DFT results

crystal; symmetry; system; method; remark; result; experiment
Co2PdNi(1 1 0); Pmmm; 8.3 Å film; DFT (r2SCAN); -; "density of states within about 0.2 eV of the Fermi level 0.853 states/eV per atom; spin polarisation near the Fermi level -72.77 %; largest spin moment on one atom 2.044 μB"; -
YAl2; Fd-3m; point defect Sn(Al), 1 in 16; PBEsol+SOC; -; density of states within about 0.4 eV of the Fermi level 0.481 states/eV per atom; -
C14 YOs2(10-10); -; 4.5 Å film; vdW-DF; -; density of states within about 0.2 eV of the Fermi level 1.377 states/eV per atom; -
W2SSe2Te; Cm; -; rev-vdW-DF2; -; electron effective mass 0.49 electron masses; -
GaInSb2; P3m1; neutral point defect Sb(In), 36-atom cell; HSE03; -; "net spin moment of the cell 2 μB; largest spin moment on one atom 0.082 μB"; -
InAlN2; P3m1; (11-20) surface, 8.3 Å film; HSE06@PBE; -; calculated band gap 1.88 eV; Al0.5In0.5N (alloy, wurtzite, P63mc): optical gap = 2.56 eV (film, sputtered on sapphire, degenerate n-type 10^20-10^21 cm-3, Burstein-Moss shifted)
LuOF(0001); R-3m; 18.6 Å film; LAK; -; calculated band gap 4.92 eV; -
CrVO3; R3c; -; DFT (r2SCAN); -; "density of states within about 0.4 eV of the Fermi level 0.371 states/eV per atom; spin polarisation near the Fermi level -99.99 %; largest spin moment on one atom 2.201 μB"; -
rutile SnO2; P42/mnm; neutral O interstitial, under +3% of biaxial strain in the (001) plane, 24-atom cell, O-rich; MACE-MPA-0 (machine-learned potential); -; formation energy 2.15 eV; -
Nb2Cr2CN; P4mm; -; SevenNet-0 (machine-learned potential); -; formation energy -0.58 eV per atom; -
TlInGeCl3I3; R3m; -; DFT-LDA; doubtful: the cell and its end members may not have kept one structure; energy of mixing from Tl2GeCl3I3 and In2GeCl3I3 in the R3m structure 0.651 meV/atom; -
L10 AuCu; -; -; DFT (PBE); -; "lattice constant a 2.891 Å; lattice constant c 3.631 Å"; a = 2.8, c = 3.67 Å (X-ray diffraction)